Calculations on monoclinic BaMnAsCl (No. 8) (+2.4% biaxial strain in the (001) plane) with LDA yield a magnetic moment per atom of 0.0 Bohr magnetons per atom. As measured, BiI (C2/m) has a band gap of 0.17 eV (roughly, a direct gap, at 80 K, by angle-resolved photoemission, on a single crystal). Calculations on α-BiI (C2/m) with HSE06@PBE yield a calculated band gap Eg of 1.0 eV. With r2SCAN, we obtain for monoclinic TaNbO5 (No. 8) (+2.25% shear strain between [100] and [010]) a mean NN distance of 1.875 Å, a minimum distance from Ta to its nearest neighbors of 1.844 Å and a largest Ta–ligand distance in the first coordination shell of 2.175 Å. Calculations on 3R-MoSSe (No. 160) (+1% uniaxial strain along [11-20]) with PBE+D3(BJ) yield a minimum optical phonon frequency ω_min at the Γ point (imaginary modes negative) of 205.2 cm^-1. In experiments on Cs2TlBiF6 (Fm-3m), the volume is 23.01 Å³/atom (diffraction). With SevenNet-l3i5 (machine-learned potential), we obtain for cubic Cs2TlBiF6 (No. 225) a cell volume per atom of 25 Å³/atom. With PBE, we obtain for orthorhombic Ru3Pt (No. 44) (+2.25% biaxial strain in the (001) plane) a calculated band gap Eg of 0.0 eV. Calculations on monoclinic SnMgO2 (No. 6) with MACE-MPA-0 (machine-learned potential) yield a cell volume per atom of 17 Å³/atom. Calculations on monoclinic YScGa4N6 (No. 8) with LDA yield a calculated band gap Eg of 2.7 eV. Calculations on hexagonal In2SeS (No. 187) with r2SCAN+D4 yield a mh* (harmonic average over directions) of 0.293 mₑ, a GH of 15.03 GPa, an E_VRH of 38.05 GPa, a c11 of 74.21 GPa and a c12 of 24.70 GPa. Calculations on orthorhombic Na4Fe4PAs3 (No. 25) with PET-OMat-S (machine-learned potential) yield an E_f of -0.3 eV/atom. In experiments on BaTiO3 (R3m), the static permittivity is 500 (trigonal perovskite, 173 to 203 K, approximate, below 100 MHz). With PBE, we obtain for rhombohedral BaTiO3 (No. 160) a static dielectric constant of 31. With PBE, we obtain for tetragonal Ru2CrAg2 (No. 139) (at 7.5 GPa) a N(E) within ~0.2 eV of EF of 0.997 states/eV per atom.